At the r²SCAN+rVV10 level, the V2W3O14(001) surface (Pmmn) shows a CBM depth below vacuum (semi-local functional) of 6.87 eV and an ionisation energy I at the semilocal level of 8.15 eV.
At the QSGW level, LaOSe (Cmce) shows a calculated energy gap of 2.09 eV.
According to DFT (r2SCAN), K24Mo11O45 (P1) has an E_f of -2.22 eV/atom.
According to hybrid DFT (HSE06), corundum-type titanium(III) oxide has a site magnetic moment (max.) of 0.59 μB and a Js of 0.00 T.
At the DFT (r2SCAN) level, ZnBe2S3 (Cc) shows a calculated energy gap of 3.55 eV.
According to r²SCAN+U, MnSb2O4 (Pbcn) has a site magnetic moment (max.) of 4.11 μB, a Js of 0.00 T and a min(E_non-FM) − EFM of -40.7 meV per magnetic atom. Measurements on MnSb2O4 (P42/mbc) find an ordered moment of 4.52 μB (for Mn, neutron powder diffraction).
At the DFT (r2SCAN) level, TeO2 (tellurium dioxide) (P2_1/c) shows a K0 of 29 GPa. In the lab, TeO2 (paratellurite, P41212) shows a bulk modulus of 43.7 GPa (298 K, adiabatic).
According to r²SCAN+U+rVV10, FeO (P-1) has an elastic shear modulus of 64 GPa and an elastic modulus (E) of 170 GPa. Measurements on FeO (cubic, Fm-3m) find a shear modulus of 46.8 GPa (single crystal, isotropic average, zero-pressure intercept of linear fit below 4.7 GPa, GHz ultrasonic interferometry).
At the r²SCAN+rVV10 level, Rb3Mg2BrCl6 (P4/mmm) shows a mass density of 3.00 g/cm³, a decomposition energy ΔEd (compound minus competing phases) of 29 meV/atom and a cohesive energy per atom of 3.50 eV/atom.
According to DFT (r2SCAN), La12Ce4OTe31 (Cm) has a calculated energy gap of 0.09 eV.
According to DFT (r2SCAN), LiMg4CoF12 (P2_1) has a magnetic moment of 0.00 μ_B/atom.
At the DFT (r2SCAN) level, Gd3O4 (P-3m1) shows a K0 of 113 GPa.
According to DFT (r2SCAN), MgPt8 (I4/mmm) has an E_f of -0.29 eV/atom.
At the r²SCAN+U level, VSiO4 (Cmcm) shows a magnetic moment of 0.00 μ_B/atom.
At the DFT (r2SCAN) level, CaAu5 (P6/mmm) shows a mass density of 13.74 g/cm³, a decomposition energy ΔEd (compound minus competing phases) of 10 meV/atom, a cohesive energy per atom of 3.63 eV/atom and a density of states at the Fermi level of 0.29 per eV per atom.
According to r²SCAN+U, Na2Ni2Mo3O12 (P-1) has a site magnetic moment (max.) of 1.71 μB, a Js of 0.00 T and a min(E_non-FM) − EFM of -2 meV per magnetic atom.
At the RPBE level, the Chevrel-phase NdMo6S8(11-20) surface shows a ΔE_H (RPBE) of 0.19 eV.
According to an optimally tuned hybrid (PBE-based, with a spin-orbit correction), YAlO3 (Pnma) has a calculated band gap indirectness (E_dir − Eg) from the optimally tuned hybrid of 0.00 eV.
At the DFT (r2SCAN) level, Cs8LaIr7O24 (R-3m) shows a magnetic moment of 0.00 μ_B/atom.
At the r²SCAN+rVV10 level, KNaNb2Te4 (P-3m1) shows an E_f of -0.78 eV/atom.
At the DFT (r2SCAN) level, the Zn10PdO12(001) surface (C2/m) shows a valence band maximum below the vacuum level of 5.58 eV.
At the DFT (r2SCAN) level, Ba2Sc12Pd10CuSb12S2 (P-4m2) shows an elastic shear modulus of 42 GPa and an elastic modulus (E) of 108 GPa.
According to DFT (r2SCAN), SrPdIn2 (Cmcm) has a K0 of 52 GPa.
According to hybrid DFT (HSE06), Li3Cu(SO4)2·2H2O (P1) has a calculated energy gap of 4.63 eV.